crystal & space group & functional & bulk modulus [GPa] & measured \\
\hline
α-Ge & - & DFT (PBEsol) & 68 & bulk modulus 77 GPa (diamond cubic) \\
Ni$_2$Pd$_3$PtSi$_3$ & No. 38 & SevenNet-l3i5 (machine-learned potential) & 189 & - \\
In2Al2GaAs4Sb & Cm & PET-OMAD-S (machine-learned potential) & 57 & - \\
BiInSc$_2$Te$_6$ & No. 6 & PBE+D3(BJ) & 35 & - \\
AlInB2O6 & R-3 & DFT (PBEsol) & 191 & - \\
CdMg$_2$S$_2$Se$_2$Zn & No. 35 & DFT (PBEsol) & 58 & - \\
B2 AlRu & - & r2SCAN meta-GGA & 221 & bulk modulus 208 GPa \\
Cl$_2$CsO$_6$Rb & No. 160 & DFT (PBE) & 9 & - \\
MgZnAl4O8 & F-43m & MACE-MPA-0+D3(BJ) (machine-learned potential) & 204 & - \\
O$_8$Rb$_3$Ta & No. 121 & DFT-LDA & 43 & - \\
L12 Pd$_3$Pt & - & WC & 227 & - \\
InAlAsBi & Cm & PET-OMat-S+D3(BJ) (machine-learned potential) & 47 & - \\